[PBEsol] rutile IrO2, uniaxial strain ∥ [001]: +1%: lowest optical phonon at the zone centre (negative if imaginary) = 181.0 cm⁻¹
[PBEsol] GeSi2O6 (space group C2), +3% (001) biaxial strain, out-of-plane dimension fixed: mean electron effective mass = 0.53 electron masses
[vdW-DF2] PbZn4Se5 (space group Imm2) (remark: doubtful): hole mass (harmonic mean over directions) = 1.151 m_e
[PBEsol] RuCrCN (space group P63mc), at a pressure of 5 GPa: volume = 8.8 Å³ per atom
[PBEsol] In6TeSSe4, 2D sheet, uniaxial strain εyy = +3.2%, y in-plane and ⊥ shortest lattice vector (remark: doubtful): ionization potential = 5.59 eV
[SevenNet-l3i5 (machine-learned potential)] L12 Ni3Fe (space group Pm-3m), +2.4% (110) biaxial strain, out-of-plane dimension fixed: energy relative to the unstrained cell = 17.56 meV/atom, mean in-plane stress, positive in tension = 10.11 GPa
[PBEsol] CuCo2BiO4 (space group C2/m), at 15 GPa: longest distance from Cu to its first shell of neighbours = 2.072 Å, change in volume = -7.304 %
[HSE06] nickel chloride (NiCl2), 2D sheet, biaxially strained in plane by -1.2%: ionization potential = 7.81 eV
[HSE06@PBE] Ge3Si3N8 (space group P-6), +2% uniaxial strain along [0001], other dimensions held: calculated smallest direct gap = 4.193 eV
[PBEsol] PbHgSSe (space group Pmm2), at a pressure of 4.5 GPa: density of states within about 0.2 eV of the Fermi level = 0.219 states/eV per atom, mean Fermi velocity = 7.913 10⁵ m/s
[rev-vdW-DF2] gamma-GeTe: volume = 27.1 Å³ per atom [experiment: GeTe (Fm-3m): volume = 27.27 Å³/atom (diffraction)]
[PBE] Ag3AsSe3 (space group R3c): lattice constant a = 11.43 Å, lattice constant c = 9.264 Å, density = 6.039 g/cm³, mean distance to the nearest neighbour = 2.508 Å [experiment: a = 11.299, c = 8.759 Å (diffraction)]
[r²SCAN] tin tungsten selenide (SnWSe4) (space group P2/m), at a pressure of 1 GPa: density of states within about 0.2 eV of the Fermi level = 0.344 states/eV per atom
[LDA] tungsten molybdenum nitride (W2MoN3) (space group R32), R32 site ordering, fraction of unlike pairs = 67%: density of states within about 0.4 eV of the Fermi level = 0.517 states/eV per atom
[PBEsol] lead zinc telluride (Pb2ZnTe3) (space group I4/mmm) (remark: doubtful): density of states within about 0.2 eV of the Fermi level = 0.082 states/eV per atom
[r²SCAN] cobalt hafnium zirconium silicide (Co6HfZr2Si6) (space group C2/m), -1.6% equibiaxial strain in (001): volume = 12.9 Å³ per atom
[LDA] 4H-SiC, initialized in form 1 of P63mc (remark: doubtful: it includes the strain energy of another functional's geometry): energy relative to the P3m1 structure = -0.29 meV/atom
[r²SCAN] ScFeO3 (space group P4mm) (remark: not the ground state): net magnetic moment = 1.00 μB per atom
[PBE] Ag-Cu-Al compound AgCu2Al (space group Cmmm): density of states within about 0.2 eV of the Fermi level = 0.287 states/eV per atom, mean Fermi velocity = 9.752 10⁵ m/s
[HSE06] rock-salt LiCl (space group Fm-3m): calculated smallest direct gap = 7.592 eV [experiment: band gap = 9.4 eV (NaCl structure)]
[r²SCAN] LaYSc2O6 (space group P-3m1): lattice constant a = 3.665 Å, lattice constant c = 12.32 Å, density = 4.793 g/cm³, mean distance to the nearest neighbour = 2.118 Å
[PBEsol] Sc2Ni2SnS (space group R3m), +2% biaxial strain in the (0001) plane: calculated band gap = 0.00 eV
[PBEsol] Ag3Ga5 (space group Amm2): volume = 16.9 Å³ per atom
[r²SCAN+rVV10] antifluorite Mg2Ge: volume = 21.3 Å³ per atom
[r²SCAN] potassium lanthanum tin selenide (KLaSn2Se6) (space group P4/mmm), lattice parameters set to KLaSn2S6 values: calculated band gap = 0.00 eV
[PBEsol] Mg2GeSiO6 (space group R3): lattice constant a = 4.860 Å, lattice constant c = 13.64 Å, density = 4.381 g/cm³, mean distance to the nearest neighbour = 1.853 Å
[WC] CuPt-type Ga2AsSb (remark: doubtful): density of states within about 0.2 eV of the Fermi level = 0.037 states/eV per atom
[r²SCAN+rVV10] PtPd2Ni3Si3 (space group Pm): density of states within about 0.2 eV of the Fermi level = 0.225 states/eV per atom
[PBE] Co2Ge (space group Pnma): net magnetic moment = 0.29 μB per atom
[MACE-MPA-0+D3(BJ) (machine-learned potential)] cubic BaZrO3 (space group Pm-3m), +1% equibiaxial strain in (110): volume = 15.4 Å³ per atom [experiment: unstrained BaZrO3 (Pm-3m): volume = 14.73 Å³/atom (diffraction)]
[HSE06@PBE] BaPbSn2O6 (space group Amm2), +2% biaxial strain in the (001) plane: calculated band gap = 1.85 eV
[GW (G0W0 from PBE)] lanthanum lutetium oxide (LaLuO3) (space group P3m1) (remark: doubtful: the result may have an error that comes from the set-up or the analysis): calculated smallest direct gap = 4.908 eV [experiment: LaLuO3 (Pnma): optical gap = 5.6 eV (at an unstated temperature, on a single crystal)]